Within WC, cadmium chromium selenide spinel (+2% [111] uniaxial strain, lateral dimensions fixed) is found to have a computed electronic band gap of 0.43 eV. In experiments on unstrained CdCr2Se4 (Fd-3m), the band gap is 1.16 eV (20 K).
Within PBE0@PBE, rhombohedral ordered GaTe0.5Se0.5 (R3m) (remark: doubtful: the step to a band edge, which was taken from another method's bands, may not hold here) is found to have a computed electronic band gap of 1.10 eV. Experimentally, GaTe0.5Se0.5 (alloy, monoclinic, C2/m) has a band gap of 1.8 eV (nanostructure, photoluminescence).
Within GW (G0W0@PBEsol), matlockite-type BaFCl (P4/nmm) is found to have a computed electronic band gap of 7.92 eV.
orthorhombic TaW (Cmmm) (+2% uniaxial strain parallel to [010]) was studied in PBE, where its computed electronic band gap equals 0.00 eV.
Within LDA, orthorhombic VTiSi2 (Cmmm) (-1.5% uniaxial strain parallel to [001]) is found to have a computed electronic band gap of 0.00 eV.
trigonal Ti5ZrN6 (P-3m1) was studied in LAK, where its computed electronic band gap equals 0.00 eV.
hexagonal NbRu (P-6m2) was studied in PBEsol, where its computed electronic band gap equals 0.00 eV.
Within PBE, cubic thallous chloride (Pm-3m) is found to have a computed electronic band gap of 2.13 eV. In experiments on it, the band gap is 3.2 eV (cubic).
MnP-type nickel germanide (+2% [010] uniaxial strain, lateral dimensions fixed) was studied in PBE, where its computed electronic band gap equals 0.00 eV.
monoclinic Ag6GeCrS8 (Pm) ((010) in-plane biaxial strain of -1%) was studied in LDA, where its computed electronic band gap equals 0.20 eV.
Within PBE, tetragonal ordered MgS0.5Se0.5 (P-4m2) is found to have a computed electronic band gap of 2.86 eV.
Within PBE+D3(BJ), ceria (cerium(IV) oxide) (+2% uniaxial strain parallel to [110]) is found to have a computed electronic band gap of 1.84 eV. When unstrained CeO2 (fluorite, Fm-3m) is measured, the band gap is 3.2 eV (single crystal, UV-visible absorption).
Within HSE06@PBE, tetragonal aluminium arsenate (I-4) is found to have a computed electronic band gap of 6.38 eV.
Within PBEsol, AlNbO4 (P-4m2) is found to have a computed electronic band gap of 2.24 eV.
Within rSCAN, tetragonal CuAlSiSe4 (I-4) ((001) in-plane biaxial strain of -1.5%) is found to have a computed electronic band gap of 2.10 eV.
trigonal AlBN2 (P-3m1) was studied in HSE06, where its computed electronic band gap equals 3.42 eV.
tetragonal Ca4CBr4 (I4/mmm) was studied in PBE, where its computed electronic band gap equals 0.20 eV.
Within HSE06, orthorhombic GeSi2O6 (C222) ((001) in-plane biaxial strain of -0.75%) is found to have a computed electronic band gap of 6.56 eV.
Within PBEsol, orthorhombic Cs2MnS2 (Ibam) is found to have a computed electronic band gap of 0.99 eV.
trigonal Sn3Ge2C (P3m1) was studied in PBE, where its computed electronic band gap equals 0.00 eV.
h-boron nitride (-0.8% uniaxial strain parallel to [11-20]) was studied in HSE06@PBE (remark: doubtful: the cell may not be fully relaxed), where its computed electronic band gap equals 4.82 eV. Measurements on unstrained BN (h-BN, P63/mmc) find a band gap of 6.1 eV.
Within PBEsol, Ti4AlN3 (P63/mmc) (-3% uniaxial strain along [0001]) is found to have a computed electronic band gap of 0.00 eV. As measured, unstrained Ti4AlN3 (P63/mmc) has a band gap of 0 eV (a metal, no gap).
Within PBE, Sn4SSeTe2 (Pmm2) (on the lattice of Hg4SSeTe2) is found to have a computed electronic band gap of 0.00 eV.
ZrSn3Se8 (P-3m1) was studied in PBE+D3(BJ), where its computed electronic band gap equals 0.00 eV.